First-principles data

Compound  Symmetry  Case  Functional  Remark  Result  experiment
orthorhombic BaIr<sub>2</sub>Ga<sub>5</sub>  Immm  -  optPBE-vdW  -  formation energy -0.50 eV per atom  -
L21 InMnAu<sub>2</sub>  -  -  GGA-PBEsol  -  formation energy -0.07 eV per atom  -
ZrMoCN  R3m  at 12 GPa  rSCAN  -  density of states within about 0.2 eV of the Fermi level 0.344 states/eV per atom; mean Fermi velocity 5.319 10⁵ m/s  -
rhombohedral Ca<sub>4</sub>CdSn<sub>2</sub>  R-3m  4 GPa  OFR2  -  density of states within about 0.2 eV of the Fermi level 0.211 states/eV per atom  -
cubic K2SnCl6  Fm-3m  -  r²SCAN  -  mean electron effective mass 0.48 electron masses  -
orthorhombic Ta<sub>2</sub>TiGe  Cmcm  -  LDA+SOC  -  density of states within about 0.2 eV of the Fermi level 0.761 states/eV per atom  -
tetragonal TaO  I-4m2  in the unit cell of VO  HSE  -  theoretical band gap 0.00 eV  -
wolframite-type MgWO4  P2/c  -  r²SCAN  -  lattice constant a 4.680 Å; lattice constant b 5.683 Å; lattice constant c 4.937 Å; density 6.883 g/cm³; mean distance to the nearest neighbour 1.880 Å; β of the conventional cell 90.54 °  a = 4.686, b = 5.674, c = 4.927 Å (powder XRD, on the paper's own axes), density = 6.89 g/cm³
tetragonal Pt<sub>5</sub>InGe  P4/mmm  -  HSE  -  bulk modulus 212 GPa  -
murdochite-type Mg<sub>6</sub>MnO<sub>8</sub>  -  ε_[001] = +0.5%, uniaxial  PBEsol+SOC  -  largest spin moment on one atom 2.748 μB; largest orbital moment on one atom, in size 0.017 μB  -
monoclinic RhAu<sub>5</sub>  C2/m  -  r²SCAN  doubtful: the k-mesh, or the interpolation on it, may be too coarse  lattice constant a 12.32 Å; lattice constant b 2.863 Å; lattice constant c 5.922 Å; mean distance to the nearest neighbour 2.822 Å  -
orthorhombic LuTeF  Cmcm  -  PET-MAD-S 1.6+D3(BJ) (machine-learned potential)  -  bulk modulus 58 GPa  -